{"compound": "TaNbC2", "space_group": "P-6m2", "method": "r²SCAN", "atomic volume [A^3/atom]": 13}
{"compound": "AlGaO3", "space_group": "R3m", "system": "biaxial ε_∥ = -1%, (0001) plane", "method": "HSE06@PBE", "calculated smallest direct gap [eV]": 3.735, "lab value": "AlGaO3 (alloy, R-3c): band gap 6.45 eV (film, XPS energy-loss onset)"}
{"compound": "anatase TiO2", "space_group": "I41/amd", "method": "PET-OMAD-S (machine-learned potential)", "bulk modulus K [GPa]": 190, "lab value": "bulk modulus 190 GPa (anatase, 298 K, isothermal)"}
{"compound": "B2 cobalt aluminide", "space_group": "Pm-3m", "method": "LDA", "electronic DOS in a window of about ±0.2 eV centered on the Fermi energy [states/eV per atom]": 0.432, "average Fermi velocity [10⁵ m/s]": 3.239, "orientationally averaged unscreened plasma frequency [eV]": 4.082, "directionally averaged resistivity–mean free path product [10⁻¹⁶ Ω m²]": 16.66}
{"compound": "B2 W0.5Mo0.5", "space_group": "Pm-3m", "method": "EAM (force field)", "longitudinal sound speed in the polycrystalline material [km/s]": 5.723, "isotropic aggregate V_S [km/s]": 3.067, "θ_D from the mean sound velocity [K]": 405.5}
{"compound": "MgCdSe2", "space_group": "P-4m2", "method": "PET-MAD-S 1.6 (machine-learned potential)", "Tr(κ_L)/3 at 300 K [W/(m·K)]": 8.745, "phonon thermal conductivity κ_ph in the plane normal to c at 300 K [W/(m·K)]": 9.440, "lattice thermal conductivity in the c direction at 300 K [W/(m·K)]": 7.354, "average lattice thermal conductivity of the isotopically pure crystal at 300 K [W/(m·K)]": 9.138}
{"compound": "ordered Mg0.5Zn0.5Te", "space_group": "P-4m2", "method": "GGA-PBEsol", "G_H [GPa]": 16.08, "VRH Young's modulus [GPa]": 42.93, "C11 [GPa]": 70.33, "C12 [GPa]": 22.69, "C13 [GPa]": 36.11}
{"compound": "B2 AuZn", "space_group": "Pm-3m", "system": "+1% uniaxial strain along [111], other dimensions held", "method": "PBE+D3", "electronic DOS in a window of about ±0.2 eV centered on the Fermi energy [states/eV per atom]": 0.239, "average Fermi velocity [10⁵ m/s]": 15.19, "orientationally averaged unscreened plasma frequency [eV]": 9.379, "ω_p (basal plane) [eV]": 9.353, "ω_p ∥ c [eV]": 9.431, "directionally averaged resistivity–mean free path product [10⁻¹⁶ Ω m²]": 8.284}
{"compound": "GeSiC2", "space_group": "P-4m2", "system": "-1% uniaxial strain along [001]", "method": "revPBE+D3(BJ)", "calculated smallest direct gap [eV]": 1.932}
{"compound": "rock salt lead selenide", "space_group": "Fm-3m", "system": "uniaxially strained by +3.6% along [001]", "method": "PET-OMat-S (machine-learned potential)", "ΔE vs. the undeformed cell [meV atom⁻¹]": 10.77, "uniaxial stress σ (positive in tension) [GPa]": 3.001}
{"compound": "calcium hexaboride", "space_group": "Pm-3m", "method": "GGA-PBEsol", "G_H [GPa]": 84.61, "VRH Young's modulus [GPa]": 214.3, "C11 [GPa]": 442.4, "C12 [GPa]": 8.36, "C44 [GPa]": 39.50, "Poisson's ratio (Voigt–Reuss–Hill average)": 0.267, "lab value": "Young's modulus 452 GPa (CaB6 type)"}
{"compound": "N2SZr2", "space_group": "P-3m1", "system": "P = 4 GPa", "method": "WC", "calculated smallest direct gap [eV]": 1.574}
{"compound": "NVW", "space_group": "R3m", "method": "GGA-PBE", "formation energy [eV/atom]": -0.5}
{"compound": "TaW", "space_group": "P4/mmm", "system": "3/3 superlattice", "method": "r²SCAN", "atomic volume [A^3/atom]": 17}
{"compound": "LuAuGe", "space_group": "P63mc", "system": "at 12 GPa", "method": "GGA-PBEsol", "remark": "doubtful", "ρ(300 K) [μΩ-cm]": 51, "lab value": "LuAuGe (P63mc) at ambient pressure: resistivity 90 μΩ cm (polycrystal, 300 K)"}
{"compound": "carbon", "space_group": "Fd-3m", "system": "biaxial ε_∥ = +2%, (001) plane", "method": "GGA-PBEsol", "electron effective mass m* [m₀]": 0.39, "lab value": "unstrained C (diamond, Fd-3m): electron mass 0.386 m_e (single crystal, conductivity, time-resolved cyclotron resonance)"}